crystal & space group & system & method & result & observed \\
\hline
zincblende magnesium monoxide & - & - & r²SCAN+D4 & calculated lowest direct band-gap energy E_dir 4.155 eV & MgO (rock salt, Fm-3m): band gap = 7.7 eV \\
WC-type niobium(III) nitride(11-20) surface & - & t_film = 8.9 Å & DFT-r2SCAN & work function 4.16 eV & NbN (phase not stated): work function = 3.92 eV \\
InMo3Te3 & P63/m & - & PET-OMAD-S (machine-learned potential) & C44 25.02 GPa; Hill-averaged Poisson ratio 0.241; longitudinal acoustic velocity (polycrystalline average) 3.011 km s⁻¹; vt (polycrystal) 1.760 km s⁻¹; θD^el 199.6 K & - \\
alpha-titanium & - & neutral V_{Ti}, 36-atom supercell, referenced to the pure elements & spline MEAM (force field) & E_form 2.27 eV & Ti (P63/mmc): vacancy formation energy = 1.27 eV \\
ordered Cd0.2Zn0.8S(100) surface & I-4m2 & t_film = 7.8 Å & DFT-PBE & valence band maximum below the vacuum level 5.96 eV & - \\
PdCo2Fe3 & P4/mmm & - & PW91 & magnetic moment per atom 2.06 μB/atom & - \\
Pt3SSe5 & - & 2D slab & DFT-PBE & calculated width of the largest electronic gap close to EF 1.492 eV; calculated E_gap (HOMO-LUMO) 1.492 eV & - \\
IrTe2 & C2/m & (110) surface, 9.3 Å film & optB88-vdW & work function 5.10 eV & IrTe2 (P-3m1): work function = 5.3 eV (single crystal, (001) face, 298 K, photoemission secondary-electron edge) \\
GaPt(001) surface & P213 & t_film = 5.0 Å & PET-MAD-S 1.6 (machine-learned potential) & surface energy γ 1.16 J m-2 & - \\
PbSn3C2Ge2 & R3m & - & DFT-PBEsol & average volume per atom 21.6 Å^3/atom & - \\
ordered NiGe0.5Si0.5(001) surface & P21/m & t_film = 11.3 Å & SevenNet-0 (machine-learned potential) & surface energy γ 1.00 J m-2 & - \\
AlSc5N6(10-10) surface & P31m & t_film = 5.4 Å & DFT-HSE06 & valence band maximum below the vacuum level 3.56 eV & - \\